Computed values

Task: estimate the SevenNet-l3i5 (machine-learned potential) result for AcSeCl in F-43m.
Answer: average volume per atom 32 A^3/atom

Q: What does TM give for Cs3TlF4 in R3m (under biaxial strain of -1% in the (0001) plane)?
A: The average volume per atom is 25 A^3/atom.

Task: estimate the r2SCAN result for LaCaNi4In2 in P-6m2.
Answer: average volume per atom 20 A^3/atom

Task: estimate the r2SCAN result for SrCdO2 in R-3m.
Answer: average volume per atom 15 A^3/atom

Q: What does HSE06 give for Mg4LaY in F-43m (under biaxial strain of -1.5% in the (110) plane)?
A: The average volume per atom is 27 A^3/atom.

Task: estimate the r2SCAN-L result for ordered CaPd2Si0.5Ge0.5As in Amm2.
Answer: average volume per atom 19 A^3/atom

Q: What does PBEsol give for hexagonal Gd2O3 in P-3m1 (-3.6% biaxial strain in the (10-10) plane)?
A: The average volume per atom is 14 A^3/atom.
Measurements on unstrained Gd2O3 (Ia-3) find a volume of 15.70 Å³/atom (diffraction).

Task: estimate the r2SCAN+D3(BJ)-ATM+SOC result for Cs2MgSiS4 in I-42m.
Answer: average volume per atom 28 A^3/atom

Q: What does PET-OMat-S (machine-learned potential) give for Ag2CuIn in Imm2 (remark: doubtful)?
A: The average volume per atom is 17 A^3/atom.

Q: What does PET-OMat-S (machine-learned potential) give for barium monosilicide in Pnma?
A: The average volume per atom is 32 A^3/atom.
In experiments on BaSi (Cmcm), the volume is 30.97 Å³/atom (diffraction).

Task: estimate the PBEsol result for HfMo5Ga2 in P-4m2.
Answer: average volume per atom 15 A^3/atom

Task: estimate the r2SCAN result for RbKAgTiOF5 in Imm2.
Answer: average volume per atom 16 A^3/atom

Q: What does MS2 give for LiTiRhGe in F-43m?
A: The average volume per atom is 14 A^3/atom.

Task: estimate the MS-PBEl result for PbSi7 in R3.
Answer: average volume per atom 20 A^3/atom

Q: What does PBEsol give for WC-type MoN in P-6m2?
A: The average volume per atom is 10 A^3/atom.
As measured, MoN (P63mc) has a volume of 10.01 Å³/atom (diffraction).

Q: What does MACE-MPA-0 (machine-learned potential) give for Ag2AuTlTiSe4 in P-42m?
A: The average volume per atom is 30 A^3/atom.